carbon (C) (Fd-3m), +3.38% shear strain between [001] and [110] / DFT (PBEsol) (remark: without LO-TO splitting) / highest phonon wavenumber at q = 0 (without LO–TO splitting) 1350 cm-1 [observed: unstrained C (diamond, Fd-3m): highest zone-centre phonon = 1332 cm⁻¹ (single crystal, T2g, Raman)]
InSnSb (F-43m) / r2SCAN meta-GGA (remark: without LO-TO splitting) / highest phonon wavenumber at q = 0 (without LO–TO splitting) 74 cm-1
NaAlS2 (P-3m1) / DFT (PBEsol) (remark: without LO-TO splitting) / highest phonon wavenumber at q = 0 (without LO–TO splitting) 448 cm-1
GaAlNP (R3m), -0.5% biaxial strain in the (0001) plane / r2SCAN meta-GGA (remark: without LO-TO splitting) / highest phonon wavenumber at q = 0 (without LO–TO splitting) 684 cm-1
1T-palladium diselenide / r2SCAN meta-GGA (remark: without LO-TO splitting) / highest phonon wavenumber at q = 0 (without LO–TO splitting) 231 cm-1 [observed: PdSe2 (orthorhombic puckered pentagonal layered, Pbca): highest zone-centre phonon = 271.5 cm⁻¹ (300 K, Raman)]
LiCu3TiSe4 (P-43m) / HSE06 hybrid DFT (remark: without LO-TO splitting) / highest phonon wavenumber at q = 0 (without LO–TO splitting) 347 cm-1
VCo3S4 (P-43m) / DFT (PBEsol) (remark: without LO-TO splitting) / highest phonon wavenumber at q = 0 (without LO–TO splitting) 474 cm-1
Zr4AuCu (I422) / EAM (force field) (remark: without LO-TO splitting) / highest phonon wavenumber at q = 0 (without LO–TO splitting) 219 cm-1
Ag2CdSiSeTe3 (Cm) / r2SCAN meta-GGA (remark: without LO-TO splitting) / highest phonon wavenumber at q = 0 (without LO–TO splitting) 373 cm-1
Ca2InNi2 (Immm) / r2SCAN meta-GGA (remark: without LO-TO splitting) / highest phonon wavenumber at q = 0 (without LO–TO splitting) 203 cm-1
TaMnFeSn (F-43m) / DFT-LDA (remark: without LO-TO splitting) / highest phonon wavenumber at q = 0 (without LO–TO splitting) 290 cm-1
YAgSSe (R-3m) / MACE-MPA-0 (machine-learned potential) (remark: without LO-TO splitting) / highest phonon wavenumber at q = 0 (without LO–TO splitting) 273 cm-1
Ca2Hf3O8 (C2/m) / DFT (PBEsol) (remark: without LO-TO splitting) / highest phonon wavenumber at q = 0 (without LO–TO splitting) 648 cm-1
CaSc2Ni3 (P4/mmm) / DFT (PBEsol) (remark: without LO-TO splitting) / highest phonon wavenumber at q = 0 (without LO–TO splitting) 265 cm-1
SrB2PtO6 (R-3), at 6 GPa / DFT (PBEsol) (remark: without LO-TO splitting) / highest phonon wavenumber at q = 0 (without LO–TO splitting) 1296 cm-1
ZnCd5S4Te2 (P1) / r2SCAN meta-GGA (remark: without LO-TO splitting) / highest phonon wavenumber at q = 0 (without LO–TO splitting) 287 cm-1
A15 V3Ga (Pm-3n), +3% biaxial strain in the (001) plane, other dimensions held / HSE06 hybrid DFT (remark: without LO-TO splitting) / highest phonon wavenumber at q = 0 (without LO–TO splitting) 245 cm-1
dicobalt silicide (Co2Si) (Fm-3m), +2% biaxial strain in the (001) plane, other dimensions held / r2SCAN meta-GGA (remark: without LO-TO splitting) / highest phonon wavenumber at q = 0 (without LO–TO splitting) 405 cm-1
ordered In0.6Ga0.4As (R3m) / r2SCAN meta-GGA (remark: without LO-TO splitting) / highest phonon wavenumber at q = 0 (without LO–TO splitting) 263 cm-1 [observed: In0.6Ga0.4As (alloy, F-43m): highest zone-centre phonon = 255 cm⁻¹ (far-infrared reflectivity)]
scandium aluminate (ScAlO3) (Pm-3m) / DFT-LDA (remark: without LO-TO splitting) / highest phonon wavenumber at q = 0 (without LO–TO splitting) 906 cm-1
SrGe2Se3 (P-3m1) / optB88-vdW (remark: without LO-TO splitting) / highest phonon wavenumber at q = 0 (without LO–TO splitting) 183 cm-1
Rb3AuCl2 (Immm) / SG4 (remark: without LO-TO splitting) / highest phonon wavenumber at q = 0 (without LO–TO splitting) 116 cm-1
In2Ga3N5 (I-4m2) / r2SCAN meta-GGA (remark: without LO-TO splitting) / highest phonon wavenumber at q = 0 (without LO–TO splitting) 670 cm-1
Ni3Al2Si (P4/mmm) / DFT (PBEsol) (remark: without LO-TO splitting) / highest phonon wavenumber at q = 0 (without LO–TO splitting) 359 cm-1
Pb5SSe3Te (I4mm), -2.25% uniaxial strain along [001], other dimensions held / r2SCAN meta-GGA (remark: without LO-TO splitting) / highest phonon wavenumber at q = 0 (without LO–TO splitting) 198 cm-1
Mg3PtAl3Si2 (P-62m) / DFT (PBEsol) (remark: without LO-TO splitting) / highest phonon wavenumber at q = 0 (without LO–TO splitting) 347 cm-1
IrBiS (Pca2_1) / r2SCAN meta-GGA (remark: without LO-TO splitting) / highest phonon wavenumber at q = 0 (without LO–TO splitting) 342 cm-1 [observed: IrBiS (P213): highest zone-centre phonon = 328.8 cm⁻¹ (single crystal, 295 K, Raman)]
In6GaAlP8 (R3m) / r2SCAN meta-GGA (remark: without LO-TO splitting) / highest phonon wavenumber at q = 0 (without LO–TO splitting) 445 cm-1
Na2CdBr4 (Cmmm) / r2SCAN meta-GGA (remark: without LO-TO splitting) / highest phonon wavenumber at q = 0 (without LO–TO splitting) 191 cm-1
AgAlSiS4 (I-4), +1% biaxial strain in the (001) plane, other dimensions held / r2SCAN meta-GGA (remark: without LO-TO splitting) / highest phonon wavenumber at q = 0 (without LO–TO splitting) 519 cm-1
strontium gallate (SrGa2O4) (Fd-3m) / MACE-MPA-0 (machine-learned potential) (remark: without LO-TO splitting) / highest phonon wavenumber at q = 0 (without LO–TO splitting) 655 cm-1
Ag2B2SeTe3 (C2) / MACE-MPA-0 (machine-learned potential) (remark: without LO-TO splitting) / highest phonon wavenumber at q = 0 (without LO–TO splitting) 436 cm-1